At the r2SCAN level, MgAg2In in Fm-3m shows a B$_0$ of 80 GPa. According to r2SCAN+U+rVV10, AsBr5Mn4 in Cm, monoclinic has a V/N of 30.1 A^3/atom. At the PET-MAD corrected by r2SCAN level, zircon-type TaBO$_4$ (temperature: 1200) shows a mean linear thermal expansion coefficient from 300 to 1200 K by molecular dynamics with a DFT-corrected potential of 6.2 ppm/K, a max-to-min spread Δα of the lattice-parameter expansion coefficients between 300 and 1200 K in MD simulations using a DFT-corrected interatomic potential of 1.3 ppm/K and an absolute value of the average linear CTE (300–1200 K) of 6.2 ppm/K. At the r2SCANh level, sodium barium lanthanum oxide (NaBaLa$_3$O$_6$) in R$\bar{3}$c, #167 shows a calculated direct gap E$_g$^dir of 4.76 eV and a crystallographic density D$_x$ of 6.52 g/cc. According to r2SCAN+rVV10, potassium indium bromide (KInBr$_2$) in Fm$\bar{3}$m, #225 has an enthalpy of formation of -1.31 eV per atom. According to HSE06, I6K2Pd in P4/mnc, tetragonal has a calculated direct gap E$_g$^dir of 0.84 eV. According to r2SCAN+rVV10, PbTeBr$_6$ in R$\bar{3}$, #148 has a V/N of 33.2 A^3/atom. At the r2SCAN level, RbAgTiF6 in P312 shows a crystallographic density D$_x$ of 3.50 g/cc, an E$_{compound}$ − E$_{competing}$ phases of 33 meV/atom and a cohesive energy of 4.55 eV per atom. At the r2SCAN level, intermetallic RhSn$_2$ in I4/mcm, #140 shows a calculated bandgap of 0.00 eV. In the lab, it shows a band gap of 0 eV (C16, a metal, no gap). At the r2SCAN level, cesium silver iron fluoride (Cs$_2$AgFeF$_6$) in P4/mmm, #123 shows a μ_0M (r2SCAN) of 0.00 T. At the r2SCAN+U level, cadmium chromium titanium oxide (CdCr$_2$TiO$_6$) in R3, #146 shows a magnetic moment of 0.00 Bohr magnetons per atom. At the r2SCAN+D4 level, ThOTe in P4/nmm, #129 shows a crystallographic density D$_x$ of 9.53 g/cc and an E$_{compound}$ − E$_{competing}$ phases of -91 meV/atom. Measurements on it find a density of 9.72 g/cm³ (PbFCl type, X-ray density, X-ray diffraction). According to r2SCAN, manganese iron boride (MnFeB$_2$) in Pmc2$_1$, #26 has a largest atomic magnetic moment of 2.45 μ_B, a magnetization of 1.53 T, an absolute DOS spin polarization at E$_F$ of 11 % and an energy gain of the FM state over the most stable alternative spin configuration of 56 meV per magnetic atom. Measurements on MnFeB2 (alloy, Pnma) find a saturation moment per atom of 0.6816 μB (magnetometry). According to HSE06, sodium calcium lutetium fluoride (NaCaLuF$_6$) in P3, #143 has a magnetic moment of 0.00 Bohr magnetons per atom. According to r2SCAN, zinc vanadium sulfide (ZnVS$_2$) in R$\bar{3}$m, #166 has an enthalpy of formation of -0.93 eV per atom. At the PBE level, chalcopyrite-type ZnSnSb$_2$ shows an enthalpy of formation of -0.07 eV per atom.